DFT results

Sr-122 (SrFe2As2) in I4/mmm, #139 by PBE → volume 19 Å³ per atom; vs experiment: volume 19.04 Å³/atom (diffraction)